Computed values

Al$_4$Cu [I4/m, no. 87] / GGA-PBEsol / atomic volume: 15.0 Å³ per atom
SiGe [P-3m1], +3% biaxial strain in the (0001) plane / GFN1-xTB (tight binding) / atomic volume: 24.1 Å³ per atom
CHfN$_2$Ta$_2$ [P3m1, no. 156] / PET-MAD-S 1.6 (machine-learned potential) / atomic volume: 11.2 Å³ per atom
8H-CSi [P6$_3$mc, no. 186], relaxed from P63mc polymorph 1 / GFN1-xTB (tight binding) / atomic volume: 11.3 Å³ per atom [experiment: volume 10.34 Å³/atom (8-layer polytype, diffraction)]
BeSeTeZn [P3m1, no. 156], -0.75% (0001) biaxial strain / LDA / atomic volume: 21.1 Å³ per atom
KF [Fm-3m] / GGA-PBEsol / atomic volume: 18.7 Å³ per atom [experiment: volume 19.11 Å³/atom (diffraction)]
LaPdPb2 [P4/mmm] / PET-OMAD-S (machine-learned potential) / atomic volume: 25.2 Å³ per atom
Hf3TiH8 [I4/mmm] / LDA / atomic volume: 8.0 Å³ per atom
ordered Cs$_{0.5}$K$_{0.5}$F [P4/mmm, no. 123] / GGA-PBE / atomic volume: 24.7 Å³ per atom
rhombohedral BaTiO3 [R3m], +3% uniaxial strain along [0001] / rigid-ion Morse (force field) (remark: doubtful) / atomic volume: 13.1 Å³ per atom [experiment: unstrained BaTiO3 (R3m): volume 12.83 Å³/atom (diffraction)]
cubic AsGa, at 6 gigapascals / GGA-PBEsol / atomic volume: 21.1 Å³ per atom [experiment: AsGa (F-43m) at ambient pressure: volume 22.59 Å³/atom (diffraction)]
N$_2$NbZr [P-6m2, no. 187] / r²SCAN / atomic volume: 11.3 Å³ per atom
D022 Al$_3$Ti / GGA-PBE / atomic volume: 15.9 Å³ per atom
AlBNP [P3m1] / PET-OMat-S (machine-learned potential) / atomic volume: 11.6 Å³ per atom
Mg2TeSe [Cm] / LDA / atomic volume: 28.6 Å³ per atom
ordered Ga$_{0.5}$Al$_{0.5}$N [P3m1, no. 156], +1.2% (0001) biaxial strain / PET-OMat-S (machine-learned potential) / atomic volume: 11.4 Å³ per atom
D022 Al$_3$V / LDA / atomic volume: 14.1 Å³ per atom
ZnO [F-43m], +1.5% biaxial strain in the (111) plane / Tersoff (force field) / atomic volume: 12.0 Å³ per atom [experiment: unstrained ZnO (P63mc): volume 11.80 Å³/atom (diffraction)]
C$_2$SiTi [P-4m2, no. 115] / GGA-PBEsol / atomic volume: 11.6 Å³ per atom
rock-salt PbSe [Fm-3m], +0.75% biaxial strain in the (001) plane / PET-OMAD-S (machine-learned potential) / atomic volume: 28.8 Å³ per atom [experiment: unstrained PbSe (Fm-3m): volume 28.67 Å³/atom (298 K, diffraction)]
2H-SZn, initial structure: wurtzite / PET-OMAD-S (machine-learned potential) / atomic volume: 19.2 Å³ per atom [experiment: volume 19.81 Å³/atom (diffraction)]
Ni$_2$Si$_2$Zr [I4/mmm, no. 139] / LDA / atomic volume: 13.1 Å³ per atom [experiment: volume 13.61 Å³/atom (diffraction)]
MgCuO2 [P-4m2, no. 115] / GGA-PBEsol / atomic volume: 10.6 Å³ per atom
zinc blende GaSb [F-43m, no. 216], +0.75% (110) biaxial strain / PET-OMAD-S (machine-learned potential) / atomic volume: 28.8 Å³ per atom
CGeTi$_2$ MAX phase, ε_[0001] = -0.75%, uniaxial / GGA-PBEsol / atomic volume: 13.0 Å³ per atom
breithauptite (NiSb), at 5 gigapascals / WC / atomic volume: 16.4 Å³ per atom [experiment: NiSb (P63/mmc) at ambient pressure: volume 17.22 Å³/atom (diffraction)]
AgAl [I4$_1$/amd, no. 141] / RPBE / atomic volume: 17.6 Å³ per atom [experiment: AgAl (R-3m): volume 17.18 Å³/atom (diffraction)]
ordered AlP$_{0.5}$Sb$_{0.5}$ [P-4m2, no. 115], at 1 gigapascals / PBE+D3 / atomic volume: 24.4 Å³ per atom
rock-salt ScAs [Fm-3m] / MACE-MPA-0 (machine-learned potential) / atomic volume: 20.7 Å³ per atom [experiment: volume 20.39 Å³/atom (diffraction)]
Al$_2$GaP$_3$ [I-4m2, no. 119], ε_[001] = +1.6%, uniaxial / PET-OMat-S (machine-learned potential) / atomic volume: 21.0 Å³ per atom
Pb$_3$STe$_2$ [P-3m1, no. 164] / GGA-PBEsol / atomic volume: 30.6 Å³ per atom
SnSi2 [P3m1] / GGA-PBEsol / atomic volume: 24.5 Å³ per atom